First-principles data

| formula | space group | method | remark | result | experiment |
|---|---|---|---|---|---|
| monoclinic TiO(SO₄) (titanium oxysulfate) | Cc, No. 9 | r2SCAN+D4 | - | formation energy -2.24 eV/atom | TiO(SO4) (phase not stated): formation enthalpy -1637 kJ/mol (298 K) |
| rhombohedral RbPt₂S₃ | R3̄m, No. 166 | HSE06 hybrid DFT | - | calculated least direct gap 2.15 eV | - |
| B1 lead(II) sulfide | - | r2SCAN meta-GGA | - | volume 26.6 Å³/atom | volume 26.06 Å³/atom (250 K, diffraction) |
| orthorhombic PbLaO₂Br | Cmcm, No. 63 | HSE06 hybrid DFT | - | volume 21.7 Å³/atom | - |
| rhombohedral KNbO₃ (potassium niobate) | R3, No. 146 | r2SCAN meta-GGA | with a line 82% as strong at 135 cm⁻¹ | strongest Raman line between 120 and 400 cm⁻¹ 127 cm⁻¹ | - |
| MgNb2S4 | Pm | r2SCAN meta-GGA | - | volume 18.1 Å³/atom | - |
| cubic MgRh₆Ir | Fm3̄m, No. 225 | GGA-PBEsol | - | calculated band gap 0.00 eV | - |
| trigonal LiBaPO₄ (lithium barium phosphate) | P31c, No. 159 | evGW0 | - | calculated band gap 7.95 eV | - |
| tetragonal GaAlBr₄ | I4₁/a, No. 88 | r2SCAN+D4 | - | formation energy -1.02 eV/atom | - |
| LaScGe | I4/mmm | r2SCAN+rVV10 | - | net magnetic moment 0.34 μB/atom | - |
| cubic CsMgF₃ (cesium magnesium fluoride) | Pm3̄m, No. 221 | r2SCAN meta-GGA | - | static dielectric constant 7.1 | - |
| monoclinic KTaWO₆ | Cm, No. 8 | r2SCAN meta-GGA | - | density 6.85 g/cm³; cohesive energy 6.39 eV/atom | - |
| rhombohedral RbNa(IO₃)₂ | R3, No. 146 | r2SCAN meta-GGA | - | density 4.31 g/cm³; cohesive energy 3.10 eV/atom | - |
| triclinic Na₄SiO₄ (sodium orthosilicate) | P1̄, No. 2 | r2SCAN, of the electrons alone, at long wavelengths | - | refractive index 1.546; birefringence 0.008 | refractive index 1.53 (single listed value) |
| tetragonal GaAlCl₄ (gallium(I) tetrachloroaluminate) | P4/n, No. 85 | r2SCAN+D4 | - | volume 27.4 Å³/atom | - |
| tetragonal Sr₇Mg | P4/mmm, No. 123 | r2SCAN meta-GGA | - | volume 51.8 Å³/atom | - |
| Rb2PdSe2 | Immm | HSE06 hybrid DFT | - | calculated least direct gap 2.45 eV | - |
| tetragonal ScNi₂Si₃ | I4/mmm, No. 139 | r2SCAN meta-GGA | - | density 4.86 g/cm³; energy above competing phases 12 meV/atom; states at Fermi level 0.37 per eV per atom | - |
| NaInTi2O6 | Pmn21 | r2SCAN meta-GGA | - | net magnetic moment 0.00 μB/atom | - |
| monoclinic Al₃B₄N | Cm, No. 8 | r2SCAN meta-GGA | - | calculated band gap 0.00 eV | - |
| tetragonal LiHfSiAs | P4/nmm, No. 129 | r2SCAN meta-GGA | - | formation energy -0.81 eV/atom | - |
| cubic AuPb₂ | Fm3̄m, No. 225 | r2SCAN meta-GGA | - | density 11.98 g/cm³; cohesive energy 3.07 eV/atom; states at Fermi level 0.65 per eV per atom | - |
| tetragonal BiF₅ (bismuth pentafluoride) | I4/m, No. 87 | HSE06 hybrid DFT | without LO-TO splitting | highest zone-center phonon frequency 621 cm-1 | highest zone-centre phonon 618 cm⁻¹ (powder, 293 K, infrared spectroscopy) |
| rhombohedral CdGa₂Ge₂Te₂Br₂ | R3̄m, No. 166 | G0W0 with spin-orbit coupling | - | calculated band gap 1.46 eV | - |
| monoclinic CaFeAgAs₂ | P2₁/c, No. 14 | HSE06 hybrid DFT | - | calculated least direct gap 0.91 eV; density 5.46 g/cm³ | - |
| rhombohedral Pb₃MgZnTe₅ | R3m, No. 160 | r2SCAN meta-GGA | - | formation energy -0.59 eV/atom | - |
| ZrBe5 | P6/mmm | r2SCAN meta-GGA | - | resistivity at 300 K of a square wire 8 nm wide in r2SCAN 54.4 μΩ cm | - |
| cubic YbPd₃S₄ | Pm3̄n, No. 223 | r2SCAN meta-GGA | the magnetic order is undecided | net magnetic moment 0.05 μB/atom | - |
| CdP4 | P21/c | r2SCAN meta-GGA | - | density 3.79 g/cm³; cohesive energy 3.06 eV/atom | density 3.9 g/cm³ (monoclinic) |
| KLiCo2O4 | R-3m | r2SCAN+rVV10 | - | volume 9.3 Å³/atom | - |
| rhombohedral Sn₂TeCl₂ | R3̄m, No. 166 | r2SCAN+rVV10 | - | mean mass of the heavier carrier 0.85 mₑ | - |
| tetragonal Li₂MoOsAl₄ | P4/mmm, No. 123 | r2SCAN meta-GGA | - | net magnetic moment 0.00 μB/atom | - |